First-principles data

Calculations on YCu (space group #221) with DFT-PBEsol yield an average DOS within approximately ±0.2 eV of the Fermi level of 0.583 states/eV per atom and an average band velocity magnitude at EF of 5.838 10⁵ m/s.

With HSE06@PBE, we obtain for Rh2O3(II)-type gallium oxide (+2.4% equibiaxial strain in (001), other strain components zero) a calculated bandgap of 3.48 eV. Measurements on unstrained Ga2O3 (β, C2/m) find a band gap of 4.6 eV.

Calculations on WTi2VO8 (space group #21) with SCAN yield a magnetic moment per atom of 0.23 Bohr magnetons per atom.

With DFT-r2SCAN, we obtain for Y4AgHg2In (space group #166) ([0001], [11-20] shear strain component = +2.25%) an average DOS within approximately ±0.2 eV of the Fermi level of 0.743 states/eV per atom, a total energy per atom referenced to zero strain of 1.167 meV atom⁻¹ and a shearing stress of 0.615 GPa.

Calculations on SrCaZrMnO6 (space group #47) with DFT-PBEsol (remark: doubtful) yield an average DOS within approximately ±0.2 eV of the Fermi level of 0.057 states/eV per atom and a spin polarisation in the vicinity of the Fermi level of 99.80 %.

Calculations on ZnIn5 (space group #155) with DFT-PBEsol yield a volume of 24.1 Å^3/atom.

With DFT-PBEsol, we obtain for KLuS2 (potassium lutetium sulfide) (space group #166) (at 1 GPa) a volume of 23.6 Å^3/atom. As measured, KLuS2 (R-3m) at ambient pressure has a volume of 24.61 Å³/atom (301 K, diffraction).

Calculations on Rb2SiF6 (rubidium hexafluorosilicate) (space group #225) (uniaxial ε_[111] = +1%, ε⊥ = 0) with DFT-PBEsol yield a calculated minimum direct energy gap of 7.245 eV.

With MACE-MPA-0 (machine-learned potential), we obtain for Ga5PAs2Sb2 (space group #8) an E_form of -0.27 eV atom⁻¹.

Calculations on ordered Sc0.5In0.5N (space group #166) (at 12 GPa) with DFT-PBEsol yield a volume of 11.3 Å^3/atom.

Calculations on TiSi2GeO8 (space group #2) (with the lattice vectors of SnSi2GeO8) with LDA+U (remark: doubtful) yield an electron effective mass of 1.55 m_0.

Calculations on C3Hf3N8 (space group #44) with DFT-PBE yield a calculated density of 7.803 g/cm3, a nearest-neighbor distance averaged over all atoms of 1.562 Å, a cell length a of 5.126 Å, a unit-cell edge length b of 6.655 Å, a c-axis lattice parameter of 8.529 Å and a mean first-shell distance at the C site of 1.793 Å.

Calculations on Co4ZnGe3 (space group R3) with MACE-MPA-0 (machine-learned potential) yield an E_form of -0.17 eV atom⁻¹.

With DFT-PBE, we obtain for ordered Zr0.5Ti0.5Si (space group #47) (at 3 GPa) a distance from Si to its farthest first-shell neighbor of 2.924 Å and a ΔV/V0 of -2.471 %.

Calculations on Ge2Si3C3Sn2 (space group R3m) (+1% biaxial strain in the (0001) plane) with DFT-PBEsol yield a volume of 16.9 Å^3/atom.

With HSE06@PBE, we obtain for a two-dimensional (2D) nanosheet of GeSb2Se4 a calculated minimum direct energy gap of 0.736 eV.

Calculations on SnTe (tin telluride) (space group #63) (uniaxial ε_[100] = -1.5%, ε⊥ = 0) with DFT (LDA) (remark: doubtful) yield an average DOS within approximately ±0.2 eV of the Fermi level of 0.047 states/eV per atom.

With PET-OMat-S (machine-learned potential), we obtain for ordered Ta0.5Nb0.5C (space group #12) (+1.6% uniaxial deformation along [001]) a total energy per atom referenced to zero strain of 3.543 meV atom⁻¹ and a uniaxial stress (tension positive) of 6.248 GPa.

Calculations on Y4GaAlAs6 (space group #156) with MACE-MPA-0 (machine-learned potential) yield an E_form of -0.75 eV atom⁻¹.

With PBE+D3(BJ), we obtain for InVSe4 (space group #10) a smallest first-neighbour distance of vanadium of 2.479 Å and a distance from V to its farthest first-shell neighbor of 2.500 Å.

Calculations on BiVTe4 (space group #31) (with the lattice vectors of BiTaTe4) with PBE+D3(BJ) yield a magnetic moment per atom of 0.16 Bohr magnetons per atom.

Calculations on HfTaC2 (space group C2/m) (C2/m order) with DFT (LDA) yield an average DOS within approximately ±0.4 eV of the Fermi level of 0.265 states/eV per atom.

Calculations on TiTaCo2Si2 (space group #31) with DFT (LDA) yield an average DOS within approximately ±0.4 eV of the Fermi level of 0.643 states/eV per atom.

With SevenNet-0 (machine-learned potential), we obtain for Ba4TiSn3O12 (space group Im-3m) an E_form of -2.46 eV atom⁻¹.